Computed values

Q: What does PBE0 give for the lead zirconium titanium oxide Pb3Zr2TiO9 [Amm2] (P = 6 GPa)?
A: The computed direct gap Eg,dir is 4.687 eV.

Q: What does PBE give for InN [F-43m]?
A: The lattice constant a is 5.039 angstrom, the crystallographic density Dx is 6.689 g/cm3, the avg. NN distance rNN is 2.182 angstrom, the shortest In–neighbor distance in the first coordination shell is 2.182 angstrom and the longest center-to-vertex distance in the In coordination polyhedron is 2.182 angstrom.
As measured, it has a = 4.98 Å (cubic, 300 K) and a density of 6.97 g/cm³ (cubic, X-ray).

Q: What does LDA give for CoSb6Se2 [P-62m]?
A: The lowest zone-center optical phonon frequency (negative if imaginary) is -100.0 cm^-1.

Task: estimate the rSCAN result for rock salt NbC.
Answer: N(E) within ~0.2 eV of EF 0.351 states/eV per atom and mean Fermi velocity ⟨vF⟩ 8.480 10⁵ m/s

Q: What does PET-OMat-S (machine-learned potential) give for the cesium copper iodide CsCu2I3 [Cmcm]?
A: The lowest zone-center optical phonon frequency (negative if imaginary) is -38.19 cm^-1.

Q: What does r2SCAN+SOC give for ordered CsCdCl1.5I1.5 [P-4m2] (remark: doubtful: it includes the strain energy of another functional's geometry)?
A: The E_f is -1.48 eV per atom.

Task: estimate the PBE+U result for the lithium iron aluminum oxide LiFeAl10O17 [R3m].
Answer: lattice constant a 5.665 angstrom and c lattice constant 35.26 angstrom

Task: estimate the PBE+D3(BJ) result for WSnS3Se [P3m1].
Answer: average volume per atom 20.2 Å³/atom

Task: estimate the PBEsol result for the zirconium vanadium carbide ZrVC2 [R-3m].
Answer: N(E) within ~0.2 eV of EF 0.454 states/eV per atom and mean Fermi velocity ⟨vF⟩ 3.952 10⁵ m/s

Q: What does r2SCAN give for an ultrathin sheet of BiScSTe2?
A: The lattice constant a is 4.117 angstrom, the avg. NN distance rNN is 2.898 angstrom, the z_max − z_min of the atomic positions is 6.810 angstrom, the shortest S–neighbor distance in the first coordination shell is 2.824 angstrom and the longest center-to-vertex distance in the S coordination polyhedron is 3.039 angstrom.

Q: What does LDA give for the zirconium vanadium nitride ZrV4N5 [I4/mmm]?
A: The N(E) within ~0.2 eV of EF is 0.653 states/eV per atom.

Q: What does PBEsol give for the scandium gallium telluride Sc6GaTe2 [P-62m]?
A: The N(E) within ~0.2 eV of EF is 1.187 states/eV per atom, the arithmetic mean of the Voigt and Reuss shear moduli is 46.46 GPa, the Hill-averaged Young's modulus is 116.0 GPa, the C11 is 139.4 GPa, the C12 is 55.88 GPa and the C13 is 48.92 GPa.

Q: What does MACE-MPA-0 (machine-learned potential) give for the hafnium zirconium niobium oxide HfZr2NbO8 [I-4] (under uniaxial strain of -3% in the [001] direction, other dimensions fixed)?
A: The E_strain is 11.54 meV per atom and the uniaxial stress σ (positive in tension) is -11.28 GPa.

Q: What does PBEsol give for ordered GaSb0.75P0.25 [P-43m]?
A: The lowest zone-center optical phonon frequency (negative if imaginary) is 55.88 cm^-1.

Task: estimate the PET-MAD-S 1.6 (machine-learned potential) result for YScIn2N4 [R-3m] (R-3m order with 0% unlike pairs).
Answer: E_f -1.01 eV per atom

Task: estimate the LDA result for pilsenite (Bi4Te3).
Answer: average volume per atom 33.3 Å³/atom
As measured, it has a volume of 34.22 Å³/atom (diffraction).

Q: What does MACE-MPA-0 (machine-learned potential) give for cubic K2ReBr6 [Fm-3m] (-2% biaxial strain in the (111) plane) (remark: not the ground state)?
A: The average volume per atom is 33.3 Å³/atom.
In the lab, unstrained K2ReBr6 (Fm-3m) shows a volume of 31.65 Å³/atom (diffraction).

Task: estimate the r2SCAN+rVV10 result for the platinum selenide PtSe2 [Pa-3].
Answer: N(E) within ~0.4 eV of EF 0.596 states/eV per atom

Task: estimate the r2SCAN result for Ba2MnCrO6 [P4/mmm] (remark: not the ground state).
Answer: magnetization M 0.50 μB/atom

Task: estimate the PBE result for MgScTe2I [I-4m2] (remark: without LO-TO splitting).
Answer: maximum zone-center phonon frequency (no LO-TO splitting) 264 cm^-1

Q: What does GFN1-xTB (tight binding) give for ordered GaSb0.25As0.5P0.25 [P-42m] ((001) biaxial strain, ε = +3%)?
A: The average volume per atom is 25.5 Å³/atom.

Task: estimate the rev-vdW-DF2 result for CuGe2Sn3O6 [P4mm].
Answer: average volume per atom 16.1 Å³/atom

Q: What does PBE+D3(BJ) give for ordered Ga0.625Al0.375S [P3m1] (in the Ga5Al3Se8 lattice)?
A: The reciprocal of the direction-averaged inverse hole effective mass is 1.201 mₑ.

Task: estimate the MACE-MPA-0 (machine-learned potential) result for Ge2SbNbO6 [Amm2].
Answer: E_f -1.64 eV per atom

Q: What does PBE+D2 give for an ultrathin sheet of manganese titanium chloride MnTiCl6?
A: The EA is 5.59 eV.

Task: estimate the PBE result for the indium aluminum arsenide In2AlAs3 [I-4m2].
Answer: average volume per atom 27.4 Å³/atom

Task: estimate the r2SCAN result for intermetallic PtNi7 [C2/m].
Answer: magnetization M 0.67 μB/atom

Q: What does PBE+D3(BJ) give for SnPtS4 [P-3m1]?
A: The lattice constant a is 3.618 angstrom, the c lattice constant is 10.65 angstrom, the crystallographic density Dx is 6.079 g/cm3 and the avg. NN distance rNN is 2.486 angstrom.

Q: What does GFN1-xTB (tight binding) give for the indium gallium aluminum phosphide In2Ga3AlP6 [Cm] (-1.5% [010] uniaxial strain)?
A: The E_strain is 1.629 meV per atom and the uniaxial stress σ (positive in tension) is -1.509 GPa.

Q: What does PBEsol give for ordered ZnS0.5Se0.5 [Pmn21]?
A: The lowest zone-center optical phonon frequency (negative if imaginary) is 54.81 cm^-1, the average ε∞ is 6.642 and the directionally averaged long-wavelength refractive index is 2.577.

Task: estimate the rev-vdW-DF2 result for ordered W0.5Mo0.5S0.5Te1.5 [P3m1] (-1% [11-20] uniaxial strain).
Answer: lattice constant a 3.432 angstrom, c lattice constant 13.70 angstrom, crystallographic density Dx 8.308 g/cm3, avg. NN distance rNN 2.628 angstrom, shortest S–neighbor distance in the first coordination shell 2.455 angstrom and longest center-to-vertex distance in the S coordination polyhedron 2.463 angstrom

Task: estimate the LDA result for Nb3TaO8 [Cmmm].
Answer: N(E) within ~0.4 eV of EF 0.475 states/eV per atom